formula  space group  case  functional  remark  calculated bandgap [eV]  experiment
Sr2LaWO6  C2/m, no. 12  ε_biax = -0.5% in the (001) plane  DFT (r2SCAN)  -  0.0  -
ScAgLi2  Fm-3m, no. 225  -  hybrid DFT (HSE06)  -  0.0  -
Pt5NiPdSi2  I-4m2, no. 119  -  DFT (PBEsol)  -  0.0  -
CsKAu2Cl8  C2, no. 5  -  DFT (r2SCAN)  -  2.2  -
Pb3Au2Zn2P4  P-3m1, no. 164  +1.2% shear, axes [11-20] and [0001]  WC  -  0.0  -
Sr2AgO2Cl  R-3m  -  hybrid DFT (HSE06)  -  4.2  -
Tl4SnSe8  R3m, no. 160  -2.25% strain applied along the [0001] axis  DFT (r2SCAN)  -  0.0  -
CsK2AsO4  I-42m  -1% uniaxial strain along [110]  DFT (PBEsol)  -  3.5  -
Si3C2Sn  P3m1  -  r2SCAN+D3(BJ)-ATM+SOC  -  0.0  -
CsRbNbCl4Br2  I-4m2, no. 119  +3% strain applied along the [001] axis  DFT (PBEsol)  -  0.0  -
NbPdSi  Imma  -  optB88-vdW  -  0.0  -
Ti2MoS2Se4  P3m1, no. 156  -  HSEsol  -  0.3  -
Co2Rh3NiAl6  Pm  -  PBEsol+DMFT  -  0.0  -
C9H6AuClN3PS3  P-1, no. 2  at 6 GPa  BLYP+D3(BJ)  -  2.6  -
B2PAs  Cm  -  hybrid DFT (HSE06)  -  1.7  -
RhCu4Al5  C2/m, no. 12  -  DFT (PBEsol)  -  0.0  -
ScCl3  -  sheet  DFT (PBEsol)  -  3.9  -
NbMoIr6  P-6m2, no. 187  -  DFT (r2SCAN)  -  0.0  -
Cd4BeSTe4  R3m, no. 160  -  AM05  -  0.5  -
Cu3As2O8  P-1, no. 2  -1.5% strain applied along the [100] axis  hybrid DFT (HSE06)  not the ground state  3.3  -
ZrIr6Al  P4/mmm  +1% uniaxial strain along [001]  DFT (PBEsol)  -  0.0  -
sodium bismuth sulfide (NaBiS2)  I41/amd, no. 141  +0.5% strain applied along the [110] axis  HSE06@PBE  -  1.2  NaBiS2 (alloy, Fm-3m): band gap 1.4 eV (nanostructure, optical absorption)
Ti5Mo4Ir  P4/mmm, no. 123  -  vdW-DF-C09  -  0.0  -
La3TaS7  Cmcm, no. 63  -  TASK  -  1.8  -